Computed values

## As₅Ga₂In₃ (R3m, no. 160), +1.5% biaxial strain in the (0001) plane
DFT-r2SCAN results
wavenumber of the lowest-lying optical phonon at the Brillouin zone centre (negative if imaginary): 35.10 cm^-1

## 4H-stannic sulfide, +2% biaxial strain in the (0001) plane
r2SCAN+D3(BJ) results
strain energy per atom: 8.729 meV atom⁻¹
average in-plane stress (σ_xx + σ_yy)/2 (tensile > 0): 3.002 GPa

## SnGe3Pb8 (P3m1)
HISS+SOC results
DOS near E_F (about ±0.4 eV): 0.144 states/eV per atom

## Ba₂SSeTe₂ (P1, no. 1), -2.4% biaxial strain in the (001) plane
evGW0@r2SCAN results
calculated min. direct gap: 2.050 eV

## scheelite-type lutetium vanadate
PET-OMAD-S (machine-learned potential) results
volume per atom: 11 Å3/atom
experiment: LuVO4 (I41/amd): volume = 12.80 Å³/atom (298 K, diffraction)

## NbSb (P213)
rSCAN results
DOS near E_F (about ±0.2 eV): 0.757 states/eV per atom

## BeHgSe₃Zn (Imm2, no. 44)
DFT-HSE06 results
wavenumber of the lowest-lying optical phonon at the Brillouin zone centre (negative if imaginary): 33.88 cm^-1

## Sr2STe (P4/mmm)
vdW-DF3-opt1 results
volume per atom: 32 Å3/atom

## cadmium carbodiimide (R3̄m, no. 166), +1.5% uniaxial strain along [1-100], other dimensions held
HSE06@PBE results
calculated min. direct gap: 3.526 eV

## lithium niobite (P6₃/mmc, no. 194), +0.8% biaxial strain in the (11-20) plane
DFT-r2SCAN results
strain energy per atom: 1.160 meV atom⁻¹
average in-plane stress (σ_xx + σ_yy)/2 (tensile > 0): 2.891 GPa

## AgHg2AlSe2S2 (Cm)
MS0 results
calculated min. direct gap: 0.302 eV

## AlBN₂ (P3m1, no. 156), at 10 GPa
TPSS results
volume per atom: 8 Å3/atom

## orthorhombic beryllium silicon nitride, -0.8% biaxial strain in the (001) plane
PET-OMat-S (machine-learned potential) results
volume per atom: 8 Å3/atom
experiment: unstrained BeSiN2 (Pna21): volume = 8.36 Å³/atom (diffraction)

## CaSi₄Sr (I4̄m2, no. 119)
SOGGA results
formation energy from the elements: -0.4 eV per atom

## Al₃CuMo₄ (P3m1, no. 156), on the lattice of Ti4CuAl3
r2SCAN+SOC results
DOS near E_F (about ±0.2 eV): 0.789 states/eV per atom

## Al₂RuTi (Fm3̄m, no. 225)
PBEsol+DMFT results
largest long-lived d-shell local moment in the paramagnetic state: 0.473 μB
maximum instantaneous local moment of a d shell: 1.682 μB
ratio of the quasiparticle effective mass to the band mass: 1.335

## Cl₅FTiZr (I4mm, no. 107)
DFT-r2SCAN results
remark: not the ground state; doubtful: the cell and its end members may not have kept one structure
mixing energy relative to ZrTiF₆ and ZrTiCl₆ in the Fm3̄m structure: 17.05 meV atom⁻¹

## NiPd₄ (I4/mmm, no. 139), +1% uniaxial strain along [110]
r2SCAN-L results
DOS near E_F (about ±0.2 eV): 1.267 states/eV per atom
spin polarisation near the Fermi level: -45.61 %
largest on-site spin moment: 0.952 μB

## Br₂Cs₃N₆Rb (P4, no. 75)
DFT-r2SCAN results
static relative permittivity: 6

## CaGeMg (P6₃mc, no. 186)
DFT-HSE06 results
remark: doubtful: it includes the strain energy of another functional's geometry
formation energy from the elements: -0.5 eV per atom

## HgMg₂S₄Zn (P4̄m2, no. 115)
DFT-PBEsol results
volume per atom: 22 Å3/atom

## thortveitite-type dizinc pyrophosphate
DFT-PBEsol results
volume per atom: 11 Å3/atom
experiment: Zn2P2O7 (C2/c): volume = 11.02 Å³/atom (350 K, diffraction)

## Cl₄O₄ScV₃ (Fmm2, no. 42)
DFT (LDA) results
DOS near E_F (about ±0.4 eV): 0.622 states/eV per atom
spin polarisation near the Fermi level: 99.98 %
largest on-site spin moment: 2.117 μB

## Cu2Sb-type manganese aluminum germanide (P4/nmm, no. 129), +1% biaxial strain in the (110) plane
PBEsol+DMFT results
largest long-lived d-shell local moment in the paramagnetic state: 2.198 μB
maximum instantaneous local moment of a d shell: 2.742 μB